DFT results

1. TiPtSi (F-43m), at 2 GPa: PBEsol V/N 16.4 Å³ per atom
2. In2Ga3As4Sb (R3m), +2% biaxial strain in the (0001) plane: GFN1-xTB (tight binding) V/N 26.6 Å³ per atom
3. MoGe (P213): LDA V/N 14.8 Å³ per atom
4. BaInGa3 (I-4m2): HSE06 V/N 24.5 Å³ per atom
5. α-quartz SiO2: LDA V/N 12.2 Å³ per atom [observed: volume 12.55 Å³/atom (diffraction)]
6. Ca2O2Cl3 (C2/m): HSE06 V/N 23.2 Å³ per atom
7. CsNaIn2Si2 (P4mm): PBEsol V/N 29.6 Å³ per atom
8. Ta2C (P-31m): r2SCAN+SOC V/N 13.8 Å³ per atom [observed: Ta2C (P-3m1): volume 13.77 Å³/atom (293 K, diffraction)]
9. GeSiS4 (I-4): HSE06 V/N 23.4 Å³ per atom
10. Ca4N2ClI (P-6m2): r2SCAN V/N 20.9 Å³ per atom
11. Ca4PCl5 (C2/m): PET-OMat-S (machine-learned potential) V/N 28.3 Å³ per atom
12. BaSrPd2Ag (C2): GAM V/N 28.9 Å³ per atom